Simulation summary

MgCN3H3 (space group P63/m); a hybrid's calculation of manganese's light (HSE06 ΔSCF on r²SCAN+U's structure, scaled to measurement); energy of Mn²⁺'s emission 1.38 eV
CaIn2F8 (space group C2/m); a hybrid's calculation of manganese's light (HSE06 ΔSCF on r²SCAN+U's structure, scaled to measurement); energy of Mn²⁺'s emission 2.3 eV
TlCaF3 (space group R3m); a hybrid's calculation of manganese's light (HSE06 ΔSCF on r²SCAN+U's structure, scaled to measurement); energy of Mn²⁺'s emission 2.217 eV
dipotassium tetrabromozincate (K2ZnBr4) (space group P2_1/m); a hybrid's calculation of manganese's light (HSE06 ΔSCF on r²SCAN+U's structure, scaled to measurement); energy of Mn²⁺'s emission 2.228 eV
CaZnF4 (space group I41/a); a hybrid's calculation of manganese's light (HSE06 ΔSCF on r²SCAN+U's structure, scaled to measurement); energy of Mn²⁺'s emission 2.347 eV
rock-salt calcia (space group Fm-3m); a hybrid's calculation of manganese's light (HSE06 ΔSCF on r²SCAN+U's structure, scaled to measurement); energy of Mn²⁺'s emission 2.101 eV
Mg2Ge3O8 (space group P4_332); a hybrid's calculation of manganese's light (HSE06 ΔSCF on r²SCAN+U's structure, scaled to measurement); energy of Mn²⁺'s emission 2.346 eV
MgCd2S3 (space group Cmc21); a hybrid's calculation of manganese's light (HSE06 ΔSCF on r²SCAN+U's structure, scaled to measurement); energy of Mn²⁺'s emission 2.197 eV
calcium difluoride (CaF2) (space group Fm-3m); a hybrid's calculation of manganese's light (HSE06 ΔSCF on r²SCAN+U's structure, scaled to measurement); energy of Mn²⁺'s emission 2.452 eV
Zn3Se2S (space group Cc); a hybrid's calculation of manganese's light (HSE06 ΔSCF on r²SCAN+U's structure, scaled to measurement); energy of Mn²⁺'s emission 2.147 eV
Na2MgGeO4 (space group Pc); a hybrid's calculation of manganese's light (HSE06 ΔSCF on r²SCAN+U's structure, scaled to measurement); energy of Mn²⁺'s emission 2.357 eV
MgAl2GeN4 (space group Pmn2_1); a hybrid's calculation of manganese's light (HSE06 ΔSCF on r²SCAN+U's structure, scaled to measurement); energy of Mn²⁺'s emission 2.036 eV
β-Mg2P2O7 (space group C2/m); a hybrid's calculation of manganese's light (HSE06 ΔSCF on r²SCAN+U's structure, scaled to measurement); energy of Mn²⁺'s emission 1.927 eV
Mg4ZnO5 (space group I4/m); a hybrid's calculation of manganese's light (HSE06 ΔSCF on r²SCAN+U's structure, scaled to measurement); energy of Mn²⁺'s emission 1.661 eV
Sr4CdO5 (space group R-3m); a hybrid's calculation of manganese's light (HSE06 ΔSCF on r²SCAN+U's structure, scaled to measurement); energy of Mn²⁺'s emission 1.899 eV
dimagnesium silicate (Mg2SiO4) (space group R-3); a hybrid's calculation of manganese's light (HSE06 ΔSCF on r²SCAN+U's structure, scaled to measurement); energy of Mn²⁺'s emission 2.364 eV